At the DFT (PBEsol) level, hexagonal MgZnSSe (P6₃mc) shows an average volume per atom of 22.5 Å^3/atom.

According to hybrid DFT (HSE06), cubic InNbO₄ (indium niobium oxide) (F-43m) has an average volume per atom of 29.1 Å^3/atom. Experimentally, InNbO4 (P2/c) has a volume of 11.96 Å³/atom (diffraction).

At the r2SCAN+rVV10 level, tetragonal La-Au-Al compound LaAuAl₃ (I4mm) shows an average volume per atom of 20.7 Å^3/atom.

At the hybrid DFT (HSE06) level, hexagonal TiPdS₂ (titanium palladium sulfide) (P-6m2) shows an average volume per atom of 17.8 Å^3/atom.

According to PET-OMAD-S (machine-learned potential), orthorhombic In₄AlP₄Sb (Imm2) (-0.75% [010] uniaxial strain) has an average volume per atom of 25.8 Å^3/atom.

At the DFT (PBEsol) level, trigonal CsRbZn₂P₂ (cesium rubidium zinc phosphide) (P-3m1) shows an average volume per atom of 26.5 Å^3/atom.

According to r2SCAN+D3(BJ), monoclinic Ag₂CaCl₄ (silver calcium chloride) (C2/m) has an average volume per atom of 25.1 Å^3/atom.

At the hybrid DFT (HSE06) level, monoclinic AlSnGe₂C₃N (Pm) shows an average volume per atom of 12.6 Å^3/atom.